Simulation summary

With WC, we obtain for B20 cobalt monosilicide a V/N of 10.7 Å³/atom.

With TM, we obtain for F$_6$ScTl in R$\bar{3}$ (uniaxial strain ∥ [0001]: +3.6%) a V/N of 14.3 Å³/atom.

With rVV10, we obtain for BiSbSTe2 in Cm (+2% uniaxial strain along [010]) a V/N of 32.1 Å³/atom.

With HSEsol, we obtain for Ag$_4$GeSn in P1 a V/N of 18.1 Å³/atom.

Calculations on YAu5 in F-43m with HSE06 hybrid DFT yield a V/N of 19.5 Å³/atom.

When BiVO4 (I41/amd) is measured, the volume is 14.63 Å³/atom (diffraction). With r2SCAN meta-GGA, we obtain for tetragonal zircon BiVO4 in I41/amd a V/N of 14.3 Å³/atom.

With HISS+SOC, we obtain for Al$_3$Mo$_2$Pt$_2$Ti in P4mm a V/N of 14.9 Å³/atom.

Calculations on ScSnSr in P4/nmm with PET-OMAD-S (machine-learned potential) yield a V/N of 30.0 Å³/atom.